DFT results

| Compound | Symmetry | System | Theory | Result | experiment |
|---|---|---|---|---|---|
| aurostibite (gold diantimonide) | - | Zn dopant on an Au site, x_Zn = 12.5% | DFT (r2SCAN) | length of lattice vector a 6.724 angstrom; ⟨d_NN⟩ (dopant site, 6-fold coordination) 2.787 angstrom; change in average atomic volume -0.403 % | - |
| rhombohedral bismuth telluride | R-3m | - | PBE+D3(BJ) | length of lattice vector a 4.387 angstrom; cell length c 30.28 angstrom | a = 4.39, c = 30.502 Å (tetradymite-type) |
| SrAgNiAs2 | I-4m2 | - | DFT-PBEsol | length of lattice vector a 4.255 angstrom; cell length c 10.57 angstrom; density 7.010 g/cm^3; mean nearest-neighbour (NN) spacing 2.670 angstrom; minimum interatomic distance 2.519 angstrom | - |
| rhombohedral ordered Ge1.5Si1.5N4 | R3 | In dopant on a Ge site, site fraction 1/6 | DFT-PBE | length of lattice vector a 9.529 angstrom; cell length c 5.859 angstrom; ⟨d_NN⟩ (dopant site, 4-fold coordination) 2.077 angstrom; change in average atomic volume 3.473 % | - |
| zinc-blende cadmium sulfide | - | As dopant on a S site, site fraction 1/16 | DFT-PBEsol | length of lattice vector a 5.847 angstrom; ⟨d_NN⟩ (dopant site, 4-fold coordination) 2.565 angstrom; change in average atomic volume 0.776 % | - |
| cubic ordered Ta0.25Nb0.75 | Fm-3m | - | DFT-PBEsol | length of lattice vector a 6.547 angstrom; density 10.88 g/cm^3; mean nearest-neighbour (NN) spacing 2.835 angstrom; minimum interatomic distance 2.835 angstrom | - |
| monoclinic GeSiN2O | Cc | Al dopant on a Ge site, x_Al = 25% | DFT (LDA) | length of lattice vector a 9.177 angstrom; b 5.631 angstrom; cell length c 4.991 angstrom; ⟨d_NN⟩ (dopant site, 4-fold coordination) 1.815 angstrom; change in average atomic volume 1.711 % | - |
| tetragonal Ru2VTa | P4/mmm | - | DFT (r2SCAN) | length of lattice vector a 2.944 angstrom; cell length c 6.738 angstrom; density 12.35 g/cm^3; mean nearest-neighbour (NN) spacing 2.615 angstrom; minimum interatomic distance 2.547 angstrom | - |
| monoclinic antimony phosphate | P2_1/m | - | PBE+D3(BJ) | length of lattice vector a 4.726 angstrom; b 6.846 angstrom; cell length c 5.051 angstrom | a = 5.103, b = 6.772, c = 4.744 Å (monoclinic layered, 300 K, powder XRD, on the paper's own axes) |
| rhombohedral AlScY2O6 | R3 | - | DFT-PBEsol | length of lattice vector a 5.411 angstrom; cell length c 13.51 angstrom; density 5.028 g/cm^3; mean nearest-neighbour (NN) spacing 1.994 angstrom; average distance from Y to its 6 nearest neighbors 2.312 angstrom | - |
| tetragonal ordered Mg0.2Cd0.8Te | I-4m2 | Sb dopant on a Te site (site 2 of 3), x_Sb = 20% | DFT-PBEsol | length of lattice vector a 4.497 angstrom; cell length c 33.40 angstrom; ⟨d_NN⟩ (dopant site, 4-fold coordination) 2.808 angstrom; change in average atomic volume -0.848 % | - |
| Hf3Zr2N5 | C2/m | O substituting for N (site 3 of 3), 10% O | DFT-PBEsol | length of lattice vector a 10.62 angstrom; b 3.195 angstrom; cell length c 7.825 angstrom; ⟨d_NN⟩ (dopant site, 6-fold coordination) 2.325 angstrom; change in average atomic volume 0.117 % | - |
| monoclinic Zn2Cd2S3Se | Cm | Al dopant on a Cd site (next to 4 S), site fraction 1/8 | DFT-PBEsol | length of lattice vector a 14.81 angstrom; b 3.990 angstrom; cell length c 6.900 angstrom; ⟨d_NN⟩ (dopant site, 4-fold coordination) 2.302 angstrom; change in average atomic volume -0.407 % | - |
| orthorhombic TiZrBa2O6 | Amm2 | Sr dopant on a Ba site, site fraction 1/8 | DFT-PBEsol | length of lattice vector a 8.045 angstrom; b 5.820 angstrom; cell length c 5.861 angstrom; ⟨d_NN⟩ (dopant site, 12-fold coordination) 2.875 angstrom; change in average atomic volume -0.573 % | - |
| tetragonal ordered W0.5Mo0.5O3 | P4mm | Ta dopant on a Mo site, site fraction 1/4 | DFT-PBE | length of lattice vector a 5.368 angstrom; cell length c 4.032 angstrom; ⟨d_NN⟩ (dopant site, 5-fold coordination) 1.942 angstrom; change in average atomic volume 0.539 % | - |
| rhombohedral ordered Ge0.875Si0.125 | R3m | - | DFT-PBE | length of lattice vector a 4.050 angstrom; cell length c 39.64 angstrom | - |